orthorhombic Pd3S (Cmcm), Mo incorporated on the Pd sublattice (10-fold site), sublattice concentration 1/24
functional: r²SCAN
length of lattice vector a: 7.464 Å
b-axis lattice constant: 5.375 Å
lattice constant c: 6.266 Å
average distance from the impurity site to the 2 nearest atoms: 2.357 Å
per-atom volume change ΔV/V0: -0.417 %

rhombohedral Mg3Pd4Sb (R-3m), Bi incorporated on the Sb sublattice, sublattice concentration 1/4
functional: r²SCAN
density of electronic states g(E) within roughly 0.4 eV on either side of the Fermi level: 0.292 states/eV per atom

tetragonal Y2Ir4GeSi3 (P-4m2)
functional: r²SCAN
density of electronic states g(E) within roughly 0.4 eV on either side of the Fermi level: 0.434 states/eV per atom

tetragonal La2Pd2O5 (P42/m), (101) face, 8.5 Å thick film
functional: WC
theoretical min. direct gap: 0.830 eV

hexagonal ScAl2N3 (P-6m2), neutral N monovacancy (next to 3 Al and 2 Sc), 48-site supercell
functional: LDA
theoretical largest gap near EF: 1.861 eV
theoretical E_gap (HOMO-LUMO): 0.000 eV

gupeiite (Fe3Si), Pt incorporated on the Si sublattice, sublattice concentration 1/8
functional: vdW-DF2
substitution energy E_sub: 1.07 eV

CsZnInCl6 (P312), (11-20) surface, 9.7 Å film
functional: r²SCAN
theoretical band gap Eg: 4.01 eV

Sn2GeSi5 (Cmm2), neutral Sn-on-Ge antisite, 32-atom cell
functional: HSE06@PBE
theoretical largest gap near EF: 0.543 eV
theoretical E_gap (HOMO-LUMO): 0.543 eV

monoclinic Hf2VSnSe8 (P2/m), 2D form, 1-layer
functional: PBEsol+DMFT
remark: not the ground state
maximum PM-phase persistent d-shell moment: 1.224 μ_B
maximum instantaneous local moment of a d shell: 2.003 μ_B
quasiparticle mass enhancement factor m*/mb: 1.976

orthorhombic Cd2SSe (Pmmn), (100) face, 7.8 Å thick film
functional: r²SCAN
mean NN distance: 2.574 Å
z_max − z_min of the slab's atomic positions: 6.273 Å
minimum atomic pair distance r_min: 2.536 Å

monoclinic InAl2Sb3 (Cc), (010) face, 6.7 Å thick film
functional: r2SCAN+D3(BJ)
VBM depth below vacuum: 5.00 eV

monoclinic Sn5Si3Ge2 (Cm)
functional: HSE06
remark: doubtful: it includes the strain energy of another functional's geometry
mixing energy relative to SnGe and SnSi in the Cm structure: 7.871 meV per atom

trigonal RuIrPd (P3m1)
functional: PET-OMAD-S (machine-learned potential)
formation energy per atom: 0.02 eV per atom

trigonal Sn3Ge2Si3 (P3m1), neutral Ge monovacancy (next to 4 Si), 32-atom supercell, referenced to the pure elements
functional: HSE06
remark: doubtful: it includes the strain energy of another functional's geometry
defect formation enthalpy ΔHf: 1.89 eV

trigonal Co6PdNi (P3m1), (11-20) face, 6.3 Å thick film
functional: HSE06
remark: doubtful: it includes the strain energy of another functional's geometry
surface energy σ: 1.42 J/m2

FeVO4 (I-4m2)
functional: LDA
largest single-site spin moment (m_max): 3.827 μ_B
experiment: FeVO4 (P-1): ordered moment = 4.51 μB (for Fe, the largest of three sites, along the ellipse's major axis, at 2 K, by neutron diffraction)